Within MACE-MPA-0 (machine-learned potential), the (11-20) surface of MoSiC2 [R3m] (6.2 Å film) is found to have a specific surface energy of 1.99 J/m^2.

Within HSE06@PBE, a sheet of 3R-WS2 [R3m] (2 layers) is found to have a calculated band gap of 1.90 eV. When WS2 (R3m) is measured, the optical gap is 1.95 eV (film, 1 layer, 295 K, micro-photoluminescence peak).

Within DFT-PBE, a 2D slab of WZnO4 [C2/c] (1L) is found to have a calculated lowest direct bandgap of 3.553 eV.

A neutral Li interstitial in ordered ZnS0.5Se0.5 [P-4m2] (32 atoms per supercell) was studied in DFT-PBE, where its largest displacement of a host atom equals 0.105 angstrom.

Within SCAN, a slab cut parallel to the (001) plane of TaC (thickness ≈ 9 Å) is found to have an average DOS within approximately ±0.2 eV of the Fermi level of 0.287 states/eV per atom.

InHf2C MAX phase (biaxially strained by +1.5% in the ordered crystal's own (0001) plane) was studied in PW91, where its average DOS within approximately ±0.4 eV of the Fermi level equals 0.285 states/eV per atom.

Within DFT-PBE, a neutral Zn-on-Sc antisite in ScZnInO4 [Imma] (28-atom cell) is found to have a maximum atom-resolved spin moment of 0.112 μB.

Within DFT-PBEsol, neutral Co on the Ni site in NiCo [R-3m] (32-atom supercell, Ni-rich conditions) is found to have an energy of formation of -0.03 eV.